Sc2Ge2Se5, nanosheet, -1% biaxial strain in its plane / PBE (remark: doubtful) / electron effective mass m* 1.09 m_0
GaN (P6_3/mmc, No. 194) / PBE0@PBE / calculated Eg^dir 3.920 eV; vs measured: GaN (P63mc): band gap = 3.34 eV
AsS (P6_3/mmc, No. 194) / r²SCAN+D3(BJ) / mean atomic volume 18.4 A^3/atom; vs measured: AsS (P21/c): volume = 24.99 Å³/atom (293 K, diffraction)
CuSbTe2 (R-3m, No. 166) / WC / DOS near EF (about ±0.2 eV) 0.333 states/eV per atom / avg. Fermi velocity vF 8.275 10⁵ m/s